First-principles data

hybrid DFT (HSE06) predicts that V2OF3 (Amm2) has a band gap by HSE06 of 1.21 eV.

hybrid DFT (HSE06) gives O'3-NaNiO2 (C2/m) a band gap by HSE06 of 1.96 eV.

hybrid DFT (HSE06) predicts that wolframite-type MnReO4 has a band gap by HSE06 of 0.68 eV.

hybrid DFT (HSE06) gives MnPt(CN)2 (C2/m, no. 12) a band gap by HSE06 of 0.00 eV.

hybrid DFT (HSE06) predicts that NaMn3O4 (Pm-3m) has a band gap by HSE06 of 0.00 eV.

hybrid DFT (HSE06) gives Li6BeSiH4 (I4/mmm, no. 139) a band gap by HSE06 of 0.00 eV.

hybrid DFT (HSE06) predicts that Ba2CuReO6 (I4mm, no. 107) has a band gap by HSE06 of 1.27 eV.

hybrid DFT (HSE06) predicts that SnSbAsTe (R3m, no. 160) has a band gap by HSE06 of 0.00 eV.

hybrid DFT (HSE06) predicts that K2PdCr9S16 (P-1, no. 2) has a band gap by HSE06 of 0.84 eV.

hybrid DFT (HSE06) predicts that Li5Fe4O9 (C2/m) has a band gap by HSE06 of 2.11 eV.

hybrid DFT (HSE06) gives vanadium(IV) oxide (VO2) (Pbcn, no. 60) a band gap by HSE06 of 1.93 eV. As measured, VO2 (phase not stated) has a band gap of 0.67 eV (semiconducting state, below transition).

hybrid DFT (HSE06) predicts that AgCrO4 (C2/c) has a band gap by HSE06 of 1.45 eV.

hybrid DFT (HSE06) gives CaAu2(CN)4 (C2/m, no. 12) a band gap by HSE06 of 2.75 eV.

hybrid DFT (HSE06) gives Ba3Fe2O7 (Cmce) a band gap by HSE06 of 1.18 eV.

hybrid DFT (HSE06) predicts that La2NiCrO6 (P21/c) has a band gap by HSE06 of 1.93 eV.

hybrid DFT (HSE06) predicts that Cs2CuFeBr6 (I4/mmm) has a band gap by HSE06 of 1.38 eV.

hybrid DFT (HSE06) predicts that Ba2CoFeO6 (R-3m, no. 166) has a band gap by HSE06 of 1.61 eV.

hybrid DFT (HSE06) gives Ac2CuFeO6 (R-3, no. 148) a band gap by HSE06 of 1.12 eV.

hybrid DFT (HSE06) predicts that Ac2CoMnO6 (C2/m) has a band gap by HSE06 of 2.11 eV.

hybrid DFT (HSE06) gives Ba3MnO4 (Fm-3m) a band gap by HSE06 of 1.17 eV.

hybrid DFT (HSE06) gives Cu2ZnO4 (Fd-3m) a band gap by HSE06 of 1.64 eV.

hybrid DFT (HSE06) predicts that Mn2PI (P-3m1, no. 164) has a band gap by HSE06 of 1.33 eV.

hybrid DFT (HSE06) predicts that AgCuF4 (P2_1/c, no. 14) has a band gap by HSE06 of 0.00 eV.

hybrid DFT (HSE06) predicts that MnS2O7 (C2) has a band gap by HSE06 of 6.36 eV.

hybrid DFT (HSE06) predicts that Cs2FeCl5 (P4/mmm, no. 123) has a band gap by HSE06 of 2.94 eV.

hybrid DFT (HSE06) gives Mg2VF6 (P4_2/mnm, no. 136) a band gap by HSE06 of 3.86 eV.

hybrid DFT (HSE06) predicts that EuH2B2O3 (P31m, no. 157) has a band gap by HSE06 of 3.79 eV.

hybrid DFT (HSE06) predicts that LiMoO2 (R-3m) has a band gap by HSE06 of 2.85 eV.

hybrid DFT (HSE06) predicts that CuMn2Se3 (Cmc21) has a band gap by HSE06 of 0.00 eV.

hybrid DFT (HSE06) gives Li2Ag5F12 (Pnnn, no. 48) a band gap by HSE06 of 2.17 eV.

hybrid DFT (HSE06) gives CsFeSnS3 (Fmm2) a band gap by HSE06 of 1.08 eV.

hybrid DFT (HSE06) predicts that nickel thiogallate (NiGa2S4) (P-3m1, no. 164) has a band gap by HSE06 of 2.13 eV. Measurements on it find a band gap of 1.6 eV (0 K, indirect absorption edge against temperature).